DFT results

When ilmenite-type MnSnO3 (space group R-3, No. 148) (+3% biaxial strain in (0001), no Poisson relaxation) is calculated with PBE (remark: doubtful: the gap is so narrow that the bands may be crossed or inverted), the calculated band gap is 0.03 eV.
We ran PBE on TaV2MoCN3 (space group P3m1, No. 156) (biaxial ε_∥ = +1.2%, (0001) plane) and found that its calculated band gap is 0.00 eV.
We ran PBEsol on CaHfAl5Sb5 (space group Cm, No. 8) and found that its calculated band gap is 0.00 eV.
When a free-standing 2D crystal of ordered SnS0.5Te0.5 (in-plane strain: +1%, biaxial) is calculated with PBEsol, the calculated band gap is 0.68 eV.
We ran HSE06@PBE on a free-standing 2D crystal of ordered W0.5Mo0.5Te2 (in-plane strain: +2.4%, biaxial) and found that its calculated band gap is 1.45 eV.
We ran vdW-DF-cx on NbZr4N5 (space group Immm, No. 71) and found that its calculated band gap is 0.00 eV.
As measured, Cd0.5Ca0.5O (alloy, Fm-3m) has an optical gap of 2.83 eV. When CaCdO2 (space group P4/mmm) is calculated with r²SCAN+rVV10, the calculated band gap is 0.00 eV.
We ran LDA on YFe2B2 (space group I4/mmm, No. 139) (biaxial ε_∥ = -1.5%, (100) plane) and found that its calculated band gap is 0.00 eV.
When ordered GeSe0.5Te0.5 (space group Cm, No. 8) ([100]–[010] shear strain: +3.6%) is calculated with HSE06@PBE (remark: doubtful: a label or description may not fit the structure that was computed), the calculated band gap is 0.65 eV.
Experimentally, In0.5Ga0.5N (alloy, wurtzite, P63mc) has a band gap of 1.75 eV (film, 295 K, optical absorption). When ordered In0.5Ga0.5N (space group P3m1, No. 156) is calculated with HSE06@PBE, the calculated band gap is 1.34 eV.
In the lab, Mg0.5Zn0.5O (alloy) shows a band gap of 4.5 eV (film, metastable solid solution). We ran HSE06@PBE on ordered Mg0.5Zn0.5O (space group P3m1, No. 156) (ordered P3m1 structure with 50% unlike-atom pairs) and found that its calculated band gap is 3.47 eV.
In the lab, unstrained Ga2O3 (β, C2/m) shows a band gap of 4.85 eV. When monoclinic Ga2O3 (biaxial ε_∥ = +1.2%, (001) plane) is calculated with PBEsol, the calculated band gap is 2.08 eV.
As measured, SrCu2Sb2 (P4/nmm) has a band gap of 0 eV (a metal, no gap). When SrCu2Sb2 (space group P4/nmm, No. 129) is calculated with LDA (VWN), the calculated band gap is 0.00 eV.
We ran PBE0@PBE on wurtzite SnC (biaxial ε_∥ = +0.75%, (0001) plane) and found that its calculated band gap is 2.10 eV.
When LaScB2Te6 (space group R-3) is calculated with SCAN, the calculated band gap is 1.08 eV.
When LaNdCuO4 (space group I4mm, No. 107) is calculated with LDA, the calculated band gap is 0.00 eV.
When ordered Mg0.75Zn0.25O (space group Pm-3m, No. 221) is calculated with PBE+D3(BJ), the calculated band gap is 2.13 eV.
When ordered Ge0.5Si0.5O2 (space group Cmmm, No. 65) is calculated with HSE06@PBE, the calculated band gap is 5.05 eV.
We ran LDA on a sheet of SnSb2Te4 and found that its calculated band gap is 0.54 eV.
We ran PBE0@PBE on InGaAl5As7 (space group Cm) and found that its calculated band gap is 2.40 eV.
In experiments on Lu2O3 (cubic, Ia-3), the band gap is 5.8 eV. When Lu2O3 (space group P-3m1, No. 164) is calculated with PBE0@PBE, the calculated band gap is 7.06 eV.
Experiment gives CdGa2S4 (I-4) a band gap of 3.44 eV (298 K, direct; nature of gap disputed, absorption). When defect chalcopyrite CdGa2S4 is calculated with HSE06@PBE, the calculated band gap is 3.05 eV.
When Li2HfMoO6 (space group R3, No. 146) (biaxial ε_∥ = -1.6%, (0001) plane) is calculated with HSE06, the calculated band gap is 4.47 eV.
We ran LDA on LuGaYN3 (space group Imm2, No. 44) and found that its calculated band gap is 0.91 eV.
When HfSnS2Se2 (space group P3m1) is calculated with optB88-vdW, the calculated band gap is 0.58 eV.
When GaAl3B2N6 (space group P3m1, No. 156) is calculated with HSE06@PBE, the calculated band gap is 3.65 eV.
As measured, GaSb (sphalerite, F-43m) has a band gap of 0.7 eV. When GaSb (space group Pm-3m, No. 221) is calculated with HSE06+D3(BJ), the calculated band gap is 0.00 eV.
We ran PBE on TiTa (space group Cmmm, No. 65) (ε_[100] = +1.2%, uniaxial) and found that its calculated band gap is 0.00 eV.
We ran HSE06@PBE on a free-standing 2D crystal of BiInTe3 and found that its calculated band gap is 0.75 eV.
When PbCdS2 (space group P3m1) is calculated with HSE06, the calculated band gap is 1.80 eV.
When Ba2HfPbO6 (space group P4/mmm) (+3% biaxial strain in the (001) plane) is calculated with HSE06@PBE, the calculated band gap is 1.25 eV.
When MgZnGe2O6 (space group R3, No. 146) (biaxial ε_∥ = +1%, (0001) plane) is calculated with PBEsol, the calculated band gap is 2.78 eV.